Computed values

HSE gives ZnTa₂O₆ (Pbcn) a volume per atom of 11 Å³ per atom. As measured, it has a volume of 11.32 Å³/atom (diffraction).
r²SCAN predicts that δ-SrSiO₃ has a volume per atom of 15 Å³ per atom. Experiment gives SrSiO3 (C2/c) a volume of 14.87 Å³/atom (293 K, diffraction).
r²SCAN predicts that ScNi4P3 (P4/mmm) has a volume per atom of 12 Å³ per atom.
r²SCAN predicts that ScPt₅Al₂ (I4/mmm) has a volume per atom of 15 Å³ per atom.
r2SCAN+rVV10 predicts that Ga₂Ge₄O₁₀(O₂) (P1̄) has a volume per atom of 13 Å³ per atom.
r²SCAN predicts that CrFeSi₂ (P2₁) has a volume per atom of 12 Å³ per atom.
r²SCAN predicts that Cs₂Gd₄Cu₄S₉ (C2/m) has a volume per atom of 23 Å³ per atom.
r²SCAN predicts that HfMoP (P4/nmm) has a volume per atom of 17 Å³ per atom.